Compound & Symmetry & System & Theory & Result & expt. \\
\hline
SrPd$_2$P$_2$ & I4/mmm, #139 & - & DFT (r2SCAN) & computed band-gap energy 0.0 eV & band gap = 0 eV (a metal, no gap) \\
La$_3$RhIr$_2$Sn$_3$ & P$\bar{6}$2m, #189 & element: Ir & r2SCAN, with a core hole & average Ir 4f7/2 core-electron binding energy (CEBE) in the core-hole approach 59.31 eV; range of Ir 4f7/2 core-level binding energies across sites 0.00 eV & - \\
CaMgSn$_2$O$_6$ & R3, #146 & - & hybrid DFT (HSE06) & computed smallest valence-to-conduction band separation at the same k-point 4.14 eV & - \\
La$_3$InS$_6$ & Pnn2, #34 & - & r2SCAN, for one domain at 0 K & absolute c-axis piezoelectric strain coefficient d$_{33}$ 7.5 pC/N & - \\
HfPdSb & Pnma, #62 & - & DFT (r2SCAN) & V/N 19 Å^3/atom & - \\
SrSbH & P4/nmm, #129 & - & r2SCAN+rVV10 & E$_{form}$ -0.7 eV/atom & - \\
Sc2NCl & P63/mmc & - & DFT-PBEsol & ρ$_{el}$-ph (T = 300 K, lowest-resistivity direction) 15.71 μΩ·cm; electrical resistivity anisotropy ratio (max/min) 2.68; Ziman resistivity ρ$_e$-ph at T = 77 K 1.32 μΩ·cm; temperature coefficient of the phonon-limited resistivity at 300 K 0.437 % per K; Drude scattering time τ at 300 K 27.3 fs; ħω_p (PBEsol) 3.01 eV & - \\
GaThSbO$_6$ & P312, #149 & - & BEEF-vdW & computed smallest valence-to-conduction band separation at the same k-point 3.63 eV & - \\
SrAcPt₂P₂ & P2₁ & - & DFT (r2SCAN) & net magnetic moment μ 0.0 μ_B/atom & - \\
AcGaGeO$_5$ & Pbam, #55 & - & r2SCAN, averaged at 300 K & avg. m$_h$* 1.61 m₀ & - \\
Rb2UHfO6 & P4/mmm & - & DFT (r2SCAN) & electronic contribution to the dielectric constant 4.76; frequency of the lowest Γ-point optical mode 8 1/cm; highest zone-centre phonon wavenumber with the longitudinal-optical (LO) correction 771 1/cm; frequency of the softest polar mode 8 1/cm & - \\
Al$_2$WO$_6$ & P$\bar{3}$1m, #162 & - & DD-r2SCANH with spin-orbit coupling & computed band-gap energy 4.4 eV & - \\
Cs$_2$SnTe$_5$ & I4/mcm, #140 & temperature: 300 & Boltzmann equation in r2SCAN & directionally averaged lattice thermal conductivity κ$_L$ at 300 K from the r2SCAN phonon BTE 0.44 W/(m·K) & - \\
Ca2ScS3 & P-3m1 & - & DFT (r2SCAN) & V/N 21 Å^3/atom & - \\
ThIr2BeSi & I4mm & element: Ir & PBEsol, harmonic & 1D u$_{rms}$ (Ir, 298 K, PBEsol) 0.059 angstrom & - \\
NbO$_2$(ClO$_2$) & P2$_1$, #4 & - & r2SCAN+D4 & calculated density 3.67 g/cm³ & - \\